Calculated properties

hexagonal InGaBiBr (P63mc) by PBE+D3(BJ) -> volume per atom 33.2 Å³ per atom
trigonal In2MoO6 (P-31m) by PET-OMat-S (machine-learned potential) -> wavenumber of the lowest-lying optical phonon at the Brillouin zone centre (negative if imaginary) 38.31 cm-1
rhombohedral NiAl (R-3m) by DFT-PBE -> density ρ 5.642 g/cm^3, average nearest-neighbor distance ⟨dNN⟩ 2.509 Å, a 2.731 Å, lattice constant c 11.71 Å, shortest distance between nickel and a neighbouring atom 2.509 Å [expt.: NiAl (Pm-3m): density 5.9 g/cm³ (298 K)]
Ni3Fe (P-6m2) by SCAN -> net magnetization 1.27 Bohr magnetons per atom [expt.: Ni3Fe (Cu3Au type, Pm-3m): saturation moment per atom 1.2 μB (ordered, approximate)]
tetragonal Ni9Al2Ge (P4/mmm), under biaxial strain of +1.5% in the (100) plane by DFT (r2SCAN) -> net magnetization 0.18 Bohr magnetons per atom
NaMnF4 (P21/c), +3% biaxial strain in the (001) plane by DFT-PBE -> volume per atom 14.1 Å³ per atom [expt.: unstrained NaMnF4 (P21/c): volume 12.81 Å³/atom (diffraction)]
rhombohedral CdSiO3 (R32) by WC -> heat of formation -1.92 eV/atom [expt.: CdSiO3 (phase not stated): formation enthalpy -1189 kJ/mol, or -2.465 eV/atom (298 K)]
orthorhombic Ga3PAsSb (Imm2), ε = +2.4% along [001], all other strain components zero by DFT-PBEsol -> E_strain 4.060 meV atom⁻¹, stress along the uniaxial loading direction (positive for tension) 2.433 GPa
tetragonal NaLiCl2 (P4/mmm) by PET-MAD-S 1.6 (machine-learned potential) -> bulk elastic modulus 31 GPa
PbHgBr4, nanosheet by HSE06@PBE -> calculated electronic band gap 2.90 eV
tetragonal MnFe6Pt (P4/mmm), -0.5% strain applied along the [110] axis by PET-OMat-S (machine-learned potential) -> volume per atom 12.2 Å³ per atom
orthorhombic GeSnO3 (Amm2) by MACE-MPA-0 (machine-learned potential) (remark: without LO-TO splitting) -> highest phonon wavenumber at q = 0 (without LO–TO splitting) 670 cm-1